Calculated properties

BiKTe2 in No. 166 by SevenNet-l3i5 (machine-learned potential) -> volume 38 Å³/atom
cubic perovskite F3KMn by SevenNet-0 (machine-learned potential) -> volume 16 Å³/atom [experiment: volume 14.66 Å³/atom (190 K, diffraction)]
ordered Ta0.5Nb0.5Co3 in No. 123, ε_[001] = +4.5%, uniaxial by SevenNet-0 (machine-learned potential) -> volume 12 Å³/atom
ordered Mg0.5Zn0.5Te in No. 156, +1.6% biaxial strain parallel to (0001) by CHGNet 0.3.0 (machine-learned potential) -> volume 32 Å³/atom
PtPdNi2Si4 in Pm, +0.75% uniaxial strain along [010] by PBE -> volume 14 Å³/atom
PbAl2SnO6 in I-42m, at 10 GPa by PBE -> volume 10 Å³/atom
Ag2GeNiO4 in No. 25, +2% biaxial strain parallel to (001) by PBEsol -> volume 12 Å³/atom
Ba2O6SnTi in No. 123 by rigid-ion Morse (force field) -> volume 13 Å³/atom
tungstenite (S2W) in No. 194, -1.5% biaxial strain parallel to (0001) by optB88-vdW -> volume 18 Å³/atom [experiment: unstrained S2W (P63/mmc): volume 17.68 Å³/atom (diffraction)]
ZnHgSSe in Pmm2, +1.5% biaxial strain in the (001) plane by SCAN -> volume 24 Å³/atom
CrN in No. 187 by PBEsol -> volume 8 Å³/atom [experiment: CrN (Fm-3m): volume 8.92 Å³/atom (diffraction)]
C3Ge2Pb5 in No. 160, external pressure of 3 GPa by PBE -> volume 23 Å³/atom